Calculated properties

We ran EV93 on a neutral P vacancy (site 6 of 6) in ordered Ga0.375Al0.625P (No. 38) (32-atom cell) (remark: doubtful) and found that its net spin moment of the cell is 1.001 μB.
When CrNTi(100) (No. 129) (4.4 Å film) is calculated with DFT-r2SCAN (remark: doubtful: it includes the strain energy of another functional's geometry), the surface energy is 2.9 J/m².
When a Cr dopant on a Mo site in La2MoO6 (No. 14) (1 in 4) is calculated with PBEsol0 (remark: doubtful), the calculated widest gap near the Fermi level is 3.147 eV. In the lab, undoped La2MoO6 (I-42m) shows a band gap of 3.65 eV (powder, absorption edge from reflection spectrum).
We ran DFT-r2SCAN on a neutral Hf vacancy in HfZrNi4 (F-43m) (24-atom cell) and found that its mean outward shift of the defect site's first shell of neighbours is -0.059 Å and its largest shift of a host atom is 0.515 Å.
When a (11-20)-oriented film of CF2Y2 (about 7 Å thick (on the ordered crystal's own axes), with Bi for the outermost Y) is calculated with optB88-vdW, the electron affinity is 2.9 eV.
We ran DFT-HSE06 on a (110)-oriented film of AuGa2Pt (about 9 Å thick (on the ordered crystal's own axes), with Al for the outermost Ga) and found that its work function is 4.1 eV.
When LaSi4Sr(100) (No. 119) (6.6 Å film) is calculated with r2SCAN+SOC, the work function is 3.4 eV.
We ran DFT-HSE06 on zinc selenide (No. 136) and found that its median energy of the optical transitions is 6.622 eV.
We ran MACE-MPA-0 (machine-learned potential) on a Se dopant on a S site (site 3 of 3) in AgCsS3Te (No. 14) (1 in 12) and found that its substitution energy is 0.0 eV.
We ran DFT-HSE06 on Cd2Mg3Se8Zn3 (No. 6) and found that its calculated widest gap near the Fermi level is 2.292 eV and its calculated gap between filled and empty levels is 2.292 eV.
When AuSiY (No. 36) is calculated with DFT (LDA), the density of states within about 0.4 eV of the Fermi level is 0.458 states/eV per atom.
We ran LAK on IrW3 (No. 223) and found that its volume is 16 Å³ per atom.
We ran DFT-r2SCAN on AlIrRuTi(110) (No. 216) (10.7 Å film) and found that its surface energy is 2.8 J/m².
We ran r2SCAN+rVV10 on a neutral W vacancy in Se3TaTeW (No. 44) (24-atom cell, from the pure elements) and found that its defect formation energy is 3.1 eV.
We ran DFT-r2SCAN on the (11-20) surface of Nb4AlGeC2 (P-6m2) (7.9 Å film) and found that its surface energy is 2.5 J/m².
When a neutral Ti vacancy in Zr2TiIn (P4/mmm) (32-atom cell) is calculated with DFT-r2SCAN, the mean outward shift of the defect site's first shell of neighbours is -0.009 Å and the largest shift of a host atom is 0.023 Å.